Crystal  Space group  Case  Theory  Remark  Result  measured
Cu<sub>6</sub>Ni (100)  C2/m  d<sub>slab</sub> = 8.4 Å  WC  -  work function 4.66 eV  -
AlN  -  (110) film, about 11 Å thick, with Ga for the outermost Al  rSCAN  -  calculated bandgap 2.85 eV  -
Mo<sub>6</sub>W (11-20)  R-3  d<sub>slab</sub> = 5.9 Å  DFT-r2SCAN  -  work function 4.26 eV  -
beta-N<sub>4</sub>Si<sub>3</sub> (0001)  -  d<sub>slab</sub> = 7.3 Å  DFT-PBEsol  -  VBM depth below vacuum 5.83 eV  -
MgO  F-43m  (110) surface, 21.2 Å film  DFT-PBE  -  VBM depth below vacuum 5.52 eV  MgO (Fm-3m): ionisation energy = 6.7 eV (MIES)
ZrTiNiSi3  Amm2  (010) surface, 3.7 Å film  DFT-PBEsol  -  work function 4.26 eV  -
S<sub>2</sub>Se<sub>2</sub>VZr  Pm  isolated sheet, number of layers: 2  PBE+D3(BJ)  -  ⟨d<sub>NN</sub>⟩ 2.459 angstrom; z<sub>max</sub> − z<sub>min</sub> of the atomic positions 8.949 angstrom; average interlayer distance d 5.809 angstrom  -
MoSiTi  Ima2  Al<sub>Si</sub>, site fraction 1/8  r2SCAN+D3(BJ)-ATM  -  DOS within ~0.4 eV of E<sub>F</sub> 0.710 states/eV per atom  -
Cd<sub>5</sub>HgS<sub>2</sub>Se<sub>4</sub>  P3m1  neutral V<sub>S</sub> (next to 1 Cd and 3 Hg), supercell size: 36 atoms, reference: pure elements  DFT-PBE  doubtful  defect formation enthalpy ΔH<sub>f</sub> 1.08 eV  -
AlAs<sub>3</sub>In<sub>2</sub>  Cm  Hg<sub>Al</sub>, site fraction 1/5  PET-OMAD-S (machine-learned potential)  -  substitution energy E<sub>sub</sub> 1.42 eV  -
zinc-blende BP  F-43m  (110) surface, 9.6 Å film  PBEsol+D3(BJ)  -  surface energy σ 2.67 J/m²  -
MgZnO2  Pmn21  (100) surface, 8.2 Å film  HSE06@PBE  -  calculated bandgap 3.93 eV  MgZnO2 (alloy, P63mc): band gap = 4.5 eV (film)